Simulation summary

| Formula | Symmetry | Method | Volume [Å³/atom] | measured |
|---|---|---|---|---|
| CdAs2 | I4122 | HSE | 25.5 | - |
| Rh5Bi8 | C2/m | r2SCAN+rVV10 | 23.9 | - |
| NbTe2 | R3m | r2SCAN+D4 | 28.1 | NbTe2 (C2/m): volume = 26.20 Å³/atom (diffraction) |
| Ag2Sc2ZrO6 | C2/m | r²SCAN | 15.2 | - |
| CuTaO3 | R-3c | r2SCAN+rVV10 | 10.9 | - |
| Si(SO4)2 | Pnnm | HSE | 10.8 | - |
| Ta4HgTe2 | I4/mmm | r²SCAN | 23.0 | - |
| rocksalt MnO | - | r²SCAN | 10.8 | volume = 11.02 Å³/atom (diffraction) |
| Cs2MgGeTe2Se2 | Cc | HSE06+D3 | 35.4 | - |
| Cs2CaH2F2 | I4/mmm | r2SCAN+rVV10 | 22.1 | - |
| NdYMg6 | P-43m | BEEF-vdW | 26.3 | - |
| HfGeSe4 | P21/c | r2SCAN+rVV10 | 26.1 | - |
| Mg3V2O8 | P4332 | r2SCAN+U | 11.0 | - |
| Co4Ge3As | P-1 | r²SCAN | 13.0 | - |
| Ca3ZnSi2 | Pnma | r²SCAN | 24.9 | - |
| Sn2GeO6 | P321 | r²SCAN | 11.0 | - |
| Ti4Pt2B9 | P3m1 | r²SCAN | 9.5 | - |
| TaWS | P4/nmm | r²SCAN | 17.1 | - |
| Ga2SeS | C2/c | HSE | 26.0 | - |
| Bi4Si3O11(O2) | C2 | HSE | 14.6 | - |
| CaMnO2 | R-3m | r2SCAN+U | 12.3 | - |
| NiBe16Si16As32 | P2 | r²SCAN | 18.7 | - |
| LiCuCdGeS4 | Pc | r²SCAN | 20.7 | - |
| CuGa2O2(PO4) | C2 | HSE | 14.5 | - |